{"formula": "trigonal HfOF2 (hafnium oxydifluoride)", "sg": "P3_121, trigonal", "xc": "r2SCAN", "remark": "without LO-TO splitting", "highest-frequency Γ mode without LO–TO splitting [cm-1]": 905}
{"formula": "orthorhombic CsHgScSe3", "sg": "Cmcm, orthorhombic", "xc": "r²SCAN+rVV10", "remark": "without LO-TO splitting", "highest-frequency Γ mode without LO–TO splitting [cm-1]": 245}
{"formula": "half-Heusler LiMgP", "sg": "F-43m", "xc": "r2SCAN", "remark": "without LO-TO splitting", "highest-frequency Γ mode without LO–TO splitting [cm-1]": 351}
{"formula": "TlScS2", "sg": "R-3m", "xc": "r2SCAN", "remark": "without LO-TO splitting", "highest-frequency Γ mode without LO–TO splitting [cm-1]": 310}
{"formula": "hexagonal ThOBr2", "sg": "P6_3/mmc, hexagonal", "xc": "r2SCAN", "remark": "without LO-TO splitting", "highest-frequency Γ mode without LO–TO splitting [cm-1]": 372}
{"formula": "orthorhombic PbS (lead sulfide)", "sg": "Cmcm, orthorhombic", "xc": "r2SCAN", "remark": "without LO-TO splitting", "highest-frequency Γ mode without LO–TO splitting [cm-1]": 216, "experiment": "PbS (Fm-3m): highest zone-centre phonon 65.04 cm⁻¹ (300 K, zone-centre TO phonon)"}
{"formula": "cubic KBO2 (potassium metaborate)", "sg": "Fd-3m, cubic", "xc": "r2SCAN", "remark": "without LO-TO splitting", "highest-frequency Γ mode without LO–TO splitting [cm-1]": 1074}
{"formula": "monoclinic NbS2Br2", "sg": "C2/m, monoclinic", "xc": "r²SCAN+rVV10", "remark": "without LO-TO splitting", "highest-frequency Γ mode without LO–TO splitting [cm-1]": 595}
{"formula": "orthorhombic MgHF", "sg": "Cmmm, orthorhombic", "xc": "HSE06", "remark": "without LO-TO splitting", "highest-frequency Γ mode without LO–TO splitting [cm-1]": 1449}
{"formula": "monoclinic K5Ti3O6F5", "sg": "P2_1/m, monoclinic", "xc": "r²SCAN+rVV10", "remark": "without LO-TO splitting", "highest-frequency Γ mode without LO–TO splitting [cm-1]": 892}
{"formula": "rhombohedral MgSc2O4", "sg": "R3m, rhombohedral", "xc": "r2SCAN", "remark": "without LO-TO splitting", "highest-frequency Γ mode without LO–TO splitting [cm-1]": 681}
{"formula": "rhombohedral SrBC3N3", "sg": "R-3c, rhombohedral", "xc": "r2SCAN", "remark": "without LO-TO splitting", "highest-frequency Γ mode without LO–TO splitting [cm-1]": 2166}
{"formula": "orthorhombic Bi2SiO5 (bismuth metasilicate)", "sg": "Cmc2_1, orthorhombic", "xc": "r2SCAN", "remark": "without LO-TO splitting", "highest-frequency Γ mode without LO–TO splitting [cm-1]": 1031}
{"formula": "orthorhombic Sc2WO6", "sg": "P2_12_12_1, orthorhombic", "xc": "PBEsol", "remark": "without LO-TO splitting", "highest-frequency Γ mode without LO–TO splitting [cm-1]": 839}
{"formula": "orthorhombic YSI", "sg": "Pmmn, orthorhombic", "xc": "r²SCAN+D4", "remark": "without LO-TO splitting", "highest-frequency Γ mode without LO–TO splitting [cm-1]": 314}
{"formula": "trigonal Cs8Hf4SbF21", "sg": "P3m1, trigonal", "xc": "r2SCAN", "remark": "without LO-TO splitting", "highest-frequency Γ mode without LO–TO splitting [cm-1]": 576}
{"formula": "monoclinic SrCaIBr3", "sg": "Pc, monoclinic", "xc": "r²SCAN+rVV10", "remark": "without LO-TO splitting", "highest-frequency Γ mode without LO–TO splitting [cm-1]": 195}
{"formula": "tetragonal LaOBr (lanthanum oxybromide)", "sg": "P4/nmm, tetragonal", "xc": "r²SCAN+rVV10", "remark": "without LO-TO splitting", "highest-frequency Γ mode without LO–TO splitting [cm-1]": 452}
{"formula": "orthorhombic YB3O6 (yttrium metaborate)", "sg": "Ibam, orthorhombic", "xc": "r²SCAN+rVV10", "remark": "without LO-TO splitting", "highest-frequency Γ mode without LO–TO splitting [cm-1]": 1430}
{"formula": "Ca3Co(CN)3", "sg": "P63/m", "xc": "r2SCAN", "remark": "without LO-TO splitting", "highest-frequency Γ mode without LO–TO splitting [cm-1]": 1799}
{"formula": "ZnCl2", "sg": "P3121", "xc": "r²SCAN+rVV10", "remark": "without LO-TO splitting", "highest-frequency Γ mode without LO–TO splitting [cm-1]": 325}
{"formula": "tetragonal Hg2(CN)Cl", "sg": "P4mm, tetragonal", "xc": "r²SCAN+rVV10", "remark": "without LO-TO splitting", "highest-frequency Γ mode without LO–TO splitting [cm-1]": 2264}
{"formula": "orthorhombic CdSiP2 (cadmium silicon phosphide)", "sg": "Pna2_1, orthorhombic", "xc": "r²SCAN+rVV10", "remark": "without LO-TO splitting", "highest-frequency Γ mode without LO–TO splitting [cm-1]": 495}
{"formula": "monoclinic Na2Ti3O7 (sodium trititanate)", "sg": "P2_1/m, monoclinic", "xc": "r2SCAN", "remark": "without LO-TO splitting", "highest-frequency Γ mode without LO–TO splitting [cm-1]": 910}